compound & space group & system & functional & remark & result & measured \\
\hline
Al2PdPt & P4/mmm & - & DFT-PBEsol & doubtful & bare c-axis plasma frequency ωp,c 7.609 eV & - \\
AlIn2Sc3 & P4/mmm & - & DFT-PBEsol & doubtful & bare c-axis plasma frequency ωp,c 3.077 eV & - \\
CuInLa2Si2 & P-6m2 & - & DFT-PBEsol & doubtful & bare c-axis plasma frequency ωp,c 1.634 eV & - \\
CuPtTiZn & I-4m2 & - & DFT-PBEsol & - & bare c-axis plasma frequency ωp,c 3.924 eV; ρλ figure of merit for basal-plane transport 10.84 10⁻¹⁶ Ω m²; (ρλ)_c 10.76 10⁻¹⁶ Ω m² & - \\
Ag2LaY3 & P4/mmm & - & DFT-PBEsol & doubtful & bare c-axis plasma frequency ωp,c 3.019 eV & - \\
AlAu5 & P4/mmm & - & DFT-r2SCAN & doubtful & bare c-axis plasma frequency ωp,c 6.359 eV & - \\
CaCuGa2Ni & I-4m2 & - & DFT-PBEsol & doubtful & bare c-axis plasma frequency ωp,c 5.572 eV; (ρλ)_c 11.69 10⁻¹⁶ Ω m² & - \\
HfInTiZn & P4mm & - & DFT-PBEsol & doubtful & bare c-axis plasma frequency ωp,c 2.284 eV & - \\
AlCuTi & P4/nmm & - & DFT-PBEsol & doubtful & bare c-axis plasma frequency ωp,c 3.596 eV & - \\
CaPdN & P42/mmc & - & DFT-r2SCAN & doubtful: two programs disagree under PBEsol & bare c-axis plasma frequency ωp,c 1.154 eV; (ρλ)_c 246.7 10⁻¹⁶ Ω m² & - \\
GaPdRhZn & P4mm & - & r2SCAN+D3(BJ)-ATM & doubtful & bare c-axis plasma frequency ωp,c 4.755 eV & - \\
Ag2CuNb & P4/mmm & - & DFT-PBEsol & - & bare c-axis plasma frequency ωp,c 2.128 eV; ⟨ρλ⟩ (orientational average) 11.32 10⁻¹⁶ Ω m²; ρλ figure of merit for basal-plane transport 8.680 10⁻¹⁶ Ω m²; (ρλ)_c 28.82 10⁻¹⁶ Ω m² & - \\
In3NPSb & P3m1 & - & DFT-PBEsol & doubtful & bare c-axis plasma frequency ωp,c 1.298 eV & - \\
BaGePtSr & R3m & - & DFT-r2SCAN & doubtful: two programs disagree under PBEsol & bare c-axis plasma frequency ωp,c 0.591 eV; (ρλ)_c 280.9 10⁻¹⁶ Ω m² & - \\
Sr5Mg & P4/mmm & - & DFT-r2SCAN & doubtful: two programs disagree under PBEsol & bare c-axis plasma frequency ωp,c 2.814 eV; (ρλ)_c 19.75 10⁻¹⁶ Ω m² & - \\
delafossite CoO2Pd & R-3m & ε = +1.5% along [0001], all other strain components zero & DFT-PBEsol & doubtful: two programs disagree under PBEsol & bare c-axis plasma frequency ωp,c 0.442 eV; (ρλ)_c 993.0 10⁻¹⁶ Ω m² & CoO2Pd (R-3m): plasma energy 0.285 eV (along c, at room temperature, from a fit to reflectance spectra, on a single crystal) \\